At the HSE level, the polar Pca2₁ phase of HfO2 with 18.8 cat.% Dy and compensating vacancies on 4.69% of O sites (cell and ions relaxed to zero stress, single Hf26Dy6O61 SQS cell) (remark: not checked against measurements; the polar phase is strongly distorted) shows an a-axis lattice constant of 5.229 Å, a lattice parameter b of 5.116 Å and a c lattice parameter of 5.139 Å.

According to LDA, wurtzite GaN alloyed with Be and Si at 8.33% and 8.33% of the cation sites, respectively (cell and ions relaxed to zero stress, single Ga40Be4Si4N48 SQS cell) (remark: not checked against measurements) has an a-axis lattice constant of 3.106 Å and a c lattice parameter of 5.065 Å.

Experiment gives Ni2NbAl (Fm-3m) a = 5.97 Å. According to r²SCAN, Heusler Ni2NbAl (remark: the lattice has imaginary phonons at 295 K in one or more functionals) has a cell parameter a of 5.9484 Å.

At the GGA-PBEsol level, the polar Pca2₁ phase of Hf0.5Zr0.5O2 with 6.25 cat.% Y and compensating vacancies on 1.56% of O sites ((111) thin film under +1% biaxial strain, one quasirandom Hf15Zr15Y2O63 supercell) (remark: not checked against measurements) shows an a-axis lattice constant of 5.270 Å, a lattice parameter b of 5.071 Å and a c lattice parameter of 5.105 Å.

At the LDA level, layered hexagonal (held flat) ZnO with Li on 8.33% of the cation sites and Ga on 8.33% of the cation sites (stress-free, one quasi-random Zn40Li4Ga4O48 cell) (remark: not checked against measurements) shows an a-axis lattice constant of 3.359 Å and a c lattice parameter of 4.392 Å.

At the GGA-PBEsol level, (Zn, Si) co-doped layered hexagonal AlN with 8.33% Zn and 8.33% Si on the cation sites, layers held flat (in-plane cell vectors of the wurtzite phase's (0001) plane scaled by 0% biaxial strain, one special quasi-random Al40Zn4Si4N48 cell) (remark: not checked against measurements) shows an a-axis lattice constant of 3.109 Å and a c lattice parameter of 4.468 Å.

According to LDA, wurtzite-type GaN containing O at 6.25% of anion sites and charge-balancing cation vacancies at 2.08% of cation sites (supercell of Ga47N45O3, σ_ij = 0 for all components) (remark: not checked against measurements) has an a-axis lattice constant of 3.154 Å and a c lattice parameter of 5.133 Å.

Measurements on V3B2 (P4/mbm) find a = 5.745, c = 3.032 Å (D5a, tetragonal). At the GGA-PBEsol level, vanadium boride (V3B2) (space group #127) shows a cell parameter a of 5.6778 Å and a unit-cell parameter c of 2.9829 Å.

According to r²SCAN+rVV10, polar orthorhombic (Pca21) HfO2 with Ba on 3.12% of the cation sites and compensating vacancies on 1.56% of the O sites ((111) film at 0% biaxial strain, one quasi-random Hf31BaO63 cell) (remark: not checked against measurements) has an a-axis lattice constant of 5.253 Å, a lattice parameter b of 5.020 Å and a c lattice parameter of 5.066 Å.

According to GGA-PBEsol, HfO2 (Pca2₁) doped with Sn at 6.25% of the cation sublattice ((111) thin film under +2% biaxial strain, one quasirandom Hf30Sn2O64 supercell) (remark: not checked against measurements) has an a-axis lattice constant of 5.293 Å, a lattice parameter b of 5.054 Å and a c lattice parameter of 5.075 Å.

At the LDA level, wurtzite GaN doped with 16.7% Sb on the cation sites (cell and ions relaxed to zero stress, single Ga40Sb8N48 SQS cell) (remark: not checked against measurements) shows an a-axis lattice constant of 3.231 Å and a c lattice parameter of 5.228 Å.

At the GGA-PBEsol level, NbPd2 intermetallic (space group #71) shows a cell parameter a of 2.8038 Å, a b of 3.911 Å and a unit-cell parameter c of 8.3478 Å.

At the r²SCAN+rVV10 level, polar orthorhombic (Pca21) HfO2 with Si on 6.25% of the cation sites ((111) film at +1% biaxial strain, one quasi-random Hf30Si2O64 cell) (remark: not checked against measurements) shows an a-axis lattice constant of 5.304 Å, a lattice parameter b of 5.000 Å and a c lattice parameter of 5.022 Å.

At the r²SCAN+rVV10 level, NaCl-type MgO with 1 Be substituted for Mg per 16 formula units ((001) film clamped to the lattice of TiN, space group Cm, pseudocubic axes a ≤ b) (remark: not checked against measurements) shows an a-axis lattice constant of 4.224 Å, a b of 4.224 Å, a unit cell parameter c of 4.145 Å, a V_f.u. of 18.49 Å³ and a max(abs(α − 90°), abs(β − 90°), abs(γ − 90°)) of 0.2 °.

According to LDA, the polar Pca2₁ phase of Hf0.5Zr0.5O2 with 18.8 cat.% Cr and compensating vacancies on 4.69% of O sites (cell and ions relaxed to zero stress, single Hf13Zr13Cr6O61 SQS cell) (remark: not checked against measurements) has an a-axis lattice constant of 5.120 Å, a lattice parameter b of 4.978 Å and a c lattice parameter of 4.994 Å.

According to r²SCAN+rVV10, the 180° domain wall parallel to (11-20) in Al0.333Ga0.667N (wurtzite, P6_3mc) (armchair domain wall, single random-alloy snapshot (240 sites)) has an a_single-domain of 3.151 Å and a unit-cell parameter c in the single-domain state of 5.115 Å.